Q: What does revPBE give for SmPd2Al3 intermetallic [P6/mmm]?
A: The longitudinal speed of sound is 5.24 km/s, the transverse speed of sound is 2.94 km/s and the Debye temperature is 368 K.

In experiments on SbSI (Pnma), a = 8.52, b = 4.1, c = 10.13 Å (diffraction, on the paper's own axes).
Task: estimate the MS2 result for paraelectric SbSI.
Answer: lattice constant a 8.696 Å, lattice constant b 4.072 Å and lattice constant c 10.634 Å

Task: estimate the r2SCANh result for Ca3ZrSi2O9 [P21/c].
Answer: energy of formation -3.42 eV/atom

Experimentally, KF (Fm-3m) has an electronic permittivity of 1.85.
Task: estimate the RPBE result for KF [Fm-3m].
Answer: electronic permittivity 1.88

Experiment gives YF3 (Pnma) a volume of 11.96 Å³/atom (diffraction).
Q: What does rev-vdW-DF2 give for orthorhombic YF3?
A: The volume is 12.1 Å³/atom.

Experiment gives NdIr2 (Fd-3m) a formation enthalpy of -203 kJ/mol (give or take 0.016, by direct synthesis calorimetry).
Task: estimate the BEEF-vdW, with its ensemble's spread result for cubic Laves phase NdIr2.
Answer: energy of formation -0.71 eV/atom

Experiment gives TlAgTe2 (I-4m2) a formation enthalpy of -71.51 kJ/mol (298 K, EMF).
Q: What does r2SCAN+D4 give for the thallium silver telluride TlAgTe2 [I-4m2]?
A: The energy of formation is -0.04 eV/atom.

In the lab, Cu2MnIn (Fm-3m) shows a volume of 15.02 Å³/atom (diffraction).
Task: estimate the BLYP result for Cu2MnIn intermetallic [Fm-3m].
Answer: volume 15.8 Å³/atom

Experiment gives PbO (P4/nmm) a static permittivity of 25.9 (tetragonal).
Q: What does r2SCAN+rVV10 give for the lead oxide PbO [P4/nmm]?
A: The static permittivity is 15.7.

Experimentally, MnCO3 (R-3c) has a bulk modulus of 107 GPa (calcite structure, powder, 300 K, high-pressure energy-dispersive XRD).
Q: What does PBEsol, Reuss's bound at 300 K, on the crystal relaxed again in that give for calcite-type MnCO3?
A: The bulk modulus is 97 GPa.

In experiments on BAs (F-43m), the zone-centre TO phonon is 695 cm⁻¹ (zinc blende, Raman scattering).
Task: estimate the LAK result for cubic BAs.
Answer: TO phonon at Γ 701 cm⁻¹

Task: estimate the revTPSS result for Pb2V2O5(SeO3)2 [P-1].
Answer: energy of formation -1.53 eV/atom